compound & space group & case & measured & method & remark & result \\
\hline
InGe & P4/mmm & - & - & HISS & - & density of electronic states g(E) within roughly 0.2 eV on either side of the Fermi level 0.404 states/eV per atom; Fermi velocity averaged over the Fermi surface 14.04 10⁵ m/s \\
Ge3Si2C & P3m1 & +0.8% biaxial strain in the (11-20) plane & - & PET-OMat-S (machine-learned potential) & - & cell volume per atom 18.8 Å3/atom \\
tetragonal Ta-Ni-Rh-Zn compound TaNiRhZn & I$\bar{4}$m2, No. 119 & - & - & r2SCAN & doubtful & bulk resistivity at room temperature 27.0 uOhm cm \\
rhombohedral scandium niobium phosphide (ScNbP$_{2}$) & R$\bar{3}$m, No. 166 & - & - & MACE-MPA-0 (machine-learned potential) & - & ΔH$_{f}$ -1.10 eV per atom \\
pseudowollastonite-type SrSiO$_{3}$ & - & - & - & evGW@r²SCAN & - & calculated lowest direct bandgap 7.955 eV \\
As2SSe2 & R-3m & - & - & optB86b-vdW & - & electron band mass 0.12 m_e \\
tetragonal barium iridium germanide (BaIrGe) & P4/nmm, No. 129 & -3% (001) biaxial strain & - & PBEsol & - & density of electronic states g(E) within roughly 0.2 eV on either side of the Fermi level 0.752 states/eV per atom; strain energy per atom 18.28 meV atom⁻¹; direction-averaged in-plane stress σ$_{ip}$ (positive for tension) -3.550 GPa \\
ZrPb2 & Cmcm & - & - & PBEsol & - & cell volume per atom 24.6 Å3/atom \\
trigonal GaBP$_{2}$ & P3m1, No. 156 & +1.5% (0001) biaxial strain & - & r2SCAN & - & strain energy per atom 5.705 meV atom⁻¹; direction-averaged in-plane stress σ$_{ip}$ (positive for tension) 3.752 GPa \\
Be2Al2Si2P5N & P1 & -3.6% uniaxial strain along [100], other dimensions held & - & HSE06 & - & calculated electronic band gap 1.37 eV \\
wurtzite ZnS & P63mc & - & volume 19.81 Å³/atom (diffraction) & PET-MAD-S 1.6 (machine-learned potential) & - & cell volume per atom 19.6 Å3/atom \\
trigonal LiRbTeCl$_{6}$ & P312, No. 149 & - & - & HISS & - & frequency of the lowest Γ-point optical mode (negative values denote imaginary frequencies) 43.00 cm-1 \\
orthorhombic Ti-Cr compound Ti$_{2}$Cr & Cmcm, No. 63 & - & - & r2SCAN & - & cell volume per atom 15.1 Å3/atom \\
orthorhombic GaIn$_{2}$Ni$_{3}$Fe$_{3}$Nb$_{3}$ & Imm2, No. 44 & - & - & r2SCAN & - & D$_{calc}$ 8.956 g/cc; average nearest-neighbor distance 2.587 Å; cell parameter a 4.314 Å; b-axis length 12.95 Å; lattice parameter c 6.120 Å; Ga–neighbour distance averaged over the 8 closest atoms 2.571 Å \\
tetragonal lithium gallium sulfide (LiGaS$_{2}$) & I$\bar{4}$2d, No. 122 & - & - & PET-MAD-S 1.6+D3(BJ) (machine-learned potential) & - & ΔH$_{f}$ -1.28 eV per atom \\
SrInClBr2 & P21/m & - & - & r2SCAN & - & cell parameter a 7.722 Å; b-axis length 4.713 Å; lattice parameter c 9.490 Å; D$_{calc}$ 3.826 g/cc; average nearest-neighbor distance 3.047 Å; β (conventional cell) 92.05 ° \\
tetragonal Zr-Sc-Ru-Pt compound Zr$_{5}$ScRu$_{2}$Pt$_{4}$ & I4mm, No. 107 & - & - & MACE-MPA-0 (machine-learned potential) & - & maximum phonon frequency at Γ (simulation cell) 218.6 cm-1; mixing energy relative to Sc$_{3}$RuPt$_{2}$ and Zr$_{3}$RuPt$_{2}$ in the P4/mmm structure -6.003 meV atom⁻¹ \\
HfGe4SiN8 & R3m & - & - & GW (G₀W₀@r²SCAN) & - & calculated lowest direct bandgap 2.645 eV \\
hexagonal zinc molybdenum nitride (ZnMoN$_{2}$) & P6$_{3}$/mmc, No. 194 & -1.5% (10$\bar{1}$0) biaxial strain & - & PET-MAD-S 1.6+D3(BJ) (machine-learned potential) & - & frequency of the lowest Γ-point optical mode (negative values denote imaginary frequencies) 85.62 cm-1 \\
hexagonal SiSn & P6$_{3}$mc, No. 186 & - & - & PBEsol & without LO-TO splitting & highest Γ-point phonon frequency 347 cm-1 \\
trigonal lead mercury zinc sulfide (Pb$_{2}$HgZnS$_{4}$) & P3m1, No. 156 & fixed Cd$_{2}$HgZnS$_{4}$ cell & - & r2SCAN & without LO-TO splitting & highest Γ-point phonon frequency 366 cm-1 \\
tetragonal Al$_{5}$N$_{4}$As & I$\bar{4}$m2, No. 119 & - & - & r2SCAN & - & frequency of the lowest Γ-point optical mode (negative values denote imaginary frequencies) 109.6 cm-1 \\
tetragonal calcium silver silicide (CaAgSi$_{3}$) & I4mm, No. 107 & - & - & r2SCAN & - & bulk resistivity at room temperature 29.8 uOhm cm \\
SnCdTe2 & P3m1 & - & - & r²SCAN+rVV10 & - & frequency of the lowest Γ-point optical mode (negative values denote imaginary frequencies) 12.07 cm-1 \\